Simulation summary

Crystal  Symmetry  System  Method  Remark  Result  experiment
NiSi  Pmmn, orthorhombic  -  PBEsol  -  lowest optical phonon at the zone centre (negative if imaginary) 180.8 cm⁻¹  -
SnGeRhVTe6  -  sheet  PBE  -  net moment 0.20 μB/atom  -
Bi2FeAlO6  P4/mmm, tetragonal  at 6 GPa  PBE  -  volume 10.8 Å³/atom  -
CaCu5-type LaCu5  -  -  vdW-DF2  -  volume 17.4 Å³/atom  -
AuBr  -  two-dimensional crystal, in-plane strain: +2%, biaxial  PBE  -  ionization energy 5.42 eV  -
TiO2(B)  C2/m, monoclinic  -  PBEsol  -  mean electron mass 2.04 m_e  TiO2 (anatase, I41/amd): electron mass 1 m_e (smallest effective mass, slightly oxygen-deficient)
C15 CaAl2  Fd-3m  -  PBE  -  volume 21.6 Å³/atom  volume 21.49 Å³/atom (diffraction)
Co  Fm-3m  -  r2SCAN  -  net moment 1.82 μB/atom  saturation moment per atom 1.7 μB (close-packed cubic)
CoAlNi2  R3m, rhombohedral  -  PBE  -  volume 11.6 Å³/atom  -
YGaN2  P3m1  -  HSEsol  -  calculated smallest direct gap 2.258 eV  -
FeCr2Se4  C2/m, monoclinic  -  PBEsol  -  density of states within about 0.2 eV of the Fermi level 0.862 states/eV per atom  -
rock-salt VC  Fm-3m  -  PBEsol  doubtful  elastic Debye temperature 980.8 K  -